Computed values

[PBEsol] monoclinic intermetallic IrCo3 (C2/m): density of states within about 0.2 eV of the Fermi energy = 1.514 states/eV per atom, mean Fermi speed = 2.643 10⁵ m/s, spin polarization near E_F = -15.93 %, largest local spin magnetic moment μ_spin = 1.520 μ_B
[r2SCAN] hexagonal intermetallic SrCu3Al2 (P6/mmm): compression modulus = 82 GPa
[PBEsol+DMFT] cubic intermetallic MnAgCuAl (F-43m), (001) plane strained biaxially by -2%: largest local d moment surviving at long times in the paramagnet = 3.473 μ_B, instantaneous d-shell moment (maximum over sites) = 3.614 μ_B
[PET-OMat-S (machine-learned potential)] rhombohedral TiRuNiSi3 (titanium ruthenium nickel silicide) (R3m): elastic stiffness constant C44 = 68.32 GPa, Poisson's ratio (Voigt–Reuss–Hill average) = 0.371, v_L (polycrystal) = 6.359 km/s, polycrystalline shear wave velocity = 2.876 km/s, Debye temperature (elastic) = 392.5 K
[OFR2] Ni3Ag (Pm-3m): cell volume per atom = 11.9 A^3/atom
[HSE12s] tetragonal LaCrCl2F4 (I4/mmm), (001) plane strained biaxially by +2%: total magnetic moment per atom = 0.38 μ_B/atom
[BEEF-vdW] Mo3Te4 (R-3), +0.8% biaxial strain in the (11-20) plane: computed energy gap = 0.00 eV [expt.: unstrained Mo3Te4 (hR15, R-3): band gap = 0 eV (a metal, no gap)]
[r2SCAN+SOC] gamma-nickel: density of states within about 0.2 eV of the Fermi energy = 1.292 states/eV per atom, largest local spin magnetic moment μ_spin = 0.734 μ_B, maximum absolute site-resolved orbital moment m_orb = 0.049 μ_B [expt.: ordered moment = 0.6 μB (for Ni, reduced to saturation at 0 K)]
[r2SCAN] tetragonal ZrCo2Si2 (zirconium cobalt silicide) (I4/mmm): density of states within about 0.4 eV of the Fermi energy = 0.485 states/eV per atom
[HSE06] tetragonal CsHI2 (I4/mcm), uniaxially strained by -1.5% along [100], zero transverse strain: average nearest-neighbor distance = 2.428 Å, shortest I nearest-neighbour distance = 1.907 Å, longest center-to-vertex distance in the I coordination polyhedron = 1.907 Å
[MS-PBEl] hexagonal intermetallic Cu2Bi (P6_3/mmc): computed energy gap = 0.00 eV
[r2SCAN] MgHfRh4Zn2 (P4/mmm), P4/mmm order with 33% unlike pairs: cell volume per atom = 14.5 A^3/atom